Calculated properties

[PBEsol] KNiCl3 (space group C2/m): net magnetic moment μ = 0.4 μ_B/atom
[vdW-DF-cx] BaLaAu2Zn2 (space group P-3m1), In substituting for Zn, 1 in 8 (remark: doubtful: it includes the strain energy of another functional's geometry): ΔE_sub = 0.0 eV
[r2SCAN] CrFe2Rh3 (space group Cmmm): density of states within about 0.4 eV of the Fermi energy = 1.071 states/eV per atom, spin polarisation in the vicinity of the Fermi level = -2.25 %, highest spin magnetic moment among all atomic sites = 3.104 μ_B
[vdW-DF3-opt2] Ca4Ir (space group I4_1/amd), (001) surface plane, 6.1 Å thick film: density of states within about 0.4 eV of the Fermi energy = 0.694 states/eV per atom
[PBEsol] NiAg2Cu4 (space group I4mm): bulk modulus = 154 GPa
[rSCAN] BaCa3Sb2O (space group I4mm): enthalpy of formation = -1.9 eV per atom
[PBEsol] D022 VPd3 (space group I4/mmm) (remark: not the ground state): volume per atom = 14 Å³ per atom [expt.: volume = 14.34 Å³/atom (diffraction)]
[HSE06] Ca3Cu2Mn2Sb4 (space group P-3m1), neutral Sb(Ca) (9-fold site), periodic cell with 33 atoms: density of states within about 0.4 eV of the Fermi energy = 0.149 states/eV per atom, spin polarisation in the vicinity of the Fermi level = 15.36 %, M_tot per cell = 0.960 μ_B, highest spin magnetic moment among all atomic sites = 4.399 μ_B